HSEsol predicts that defect chalcopyrite cadmium gallium sulfide (space group I-4) has a computed least direct gap of 3.30 eV and a density of 4.07 g/cm³. In experiments on it, the smallest direct gap is 3.25 eV (thiogallate, 300 K, forbidden transition, optical) and the density is 4.03 g/cm³ (defect chalcopyrite).
r²SCAN predicts that BiHf4Te3 (space group P-6m2) has a net moment of 0.0 μB/atom.
PBE predicts that NiSn (space group P6/mmm) has a density of 8.35 g/cm³, an energy above competing phases of 34 meV/atom, a cohesive energy of 4.17 eV/atom and a states at Fermi level of 0.68 per eV per atom.
r²SCAN predicts that BF6Na (space group C2/m) has a density of 2.30 g/cm³ and a cohesive energy of 3.94 eV/atom.
HSE06 gives Al2BeS4 (space group Fd-3m) a computed band gap of 3.2 eV.
LDA predicts that LiAgF6 (space group R-3) has a density of 4.39 g/cm³.
PBE predicts that LaMnSi2 (space group Cmcm) has a volume of 19 Å³/atom. As measured, LaMnSi2 (Cmcm) has a volume of 18.86 Å³/atom (293 K, diffraction).
PBE gives MnRh3Y2 (space group R-3m) a largest atomic moment of 3.08 μB, a magnetisation of 0.33 T, a size of the spin polarisation at Fermi level of 7 % and a lead of parallel spins over the best other order of 16 meV per magnetic atom.
r2SCAN+rVV10 gives rhombohedral cesium tribromogermanate (space group R3m) an energy of formation of -1.2 eV/atom.
PBE gives LiSbF6 (space group P42/m) an energy of formation of -2.5 eV/atom.
r2SCAN+D4 predicts that aurous bromide (space group Cmcm) has an energy of formation of -0.1 eV/atom. Experimentally, AuBr (phase not stated) has a formation enthalpy of -3.4 kcal/mol (298 K).
r²SCAN predicts that AlEuF6Li (space group F-43m) has an energy of formation of -3.8 eV/atom.
r²SCAN gives Hg4O4S (space group Cccm) a computed band gap of 1.7 eV.
r²SCAN gives F6InKRb2 (space group I4/m) a net moment of 0.0 μB/atom.
r²SCAN gives CePtBi (space group P63mc) a bulk modulus of 80 GPa.
r2SCAN+rVV10 predicts that Ba2Bi6Sc (space group Fm-3m) has a density of 8.57 g/cm³, an energy above competing phases of 211 meV/atom, a cohesive energy of 3.18 eV/atom and a states at Fermi level of 0.79 per eV per atom.
HSE06 gives B3F15Ho2 (space group C2) (remark: 4f levels left out) a computed least direct gap of 9.29 eV.
r²SCAN gives YAl2Si2 (space group P4/mmm) a density of 3.67 g/cm³, an energy above competing phases of 111 meV/atom, a cohesive energy of 4.43 eV/atom and a states at Fermi level of 0.43 per eV per atom.
HSE06 predicts that α-caesium antimony chloride (space group P-3m1) has a computed least direct gap of 3.00 eV. Experiment gives Cs3Sb2Cl9 (orthorhombic beta phase, Pnma) an optical gap of 2.86 eV (UV-vis absorption).
r2SCAN+U predicts that LiMnPO4 (space group Pnma) has a density of 3.46 g/cm³ and an energy above competing phases of -14 meV/atom. Experimentally, it has a density of 3.34 g/cm³ (lithiophilite, specific gravity).
r²SCAN gives BiReO4(TeO3) (space group Pmn21) a volume of 18 Å³/atom.
r²SCAN gives AlEuPt (space group Pnma) a density of 9.91 g/cm³, an energy above competing phases of -11 meV/atom, a cohesive energy of 4.84 eV/atom and a states at Fermi level of 0.91 per eV per atom.
PBEsol predicts that MgRuZr2 (space group P4/mmm) has a net moment of 0.0 μB/atom.
r²SCAN gives LaO6OsRa2 (space group Fm-3m) an energy of formation of -2.6 eV/atom.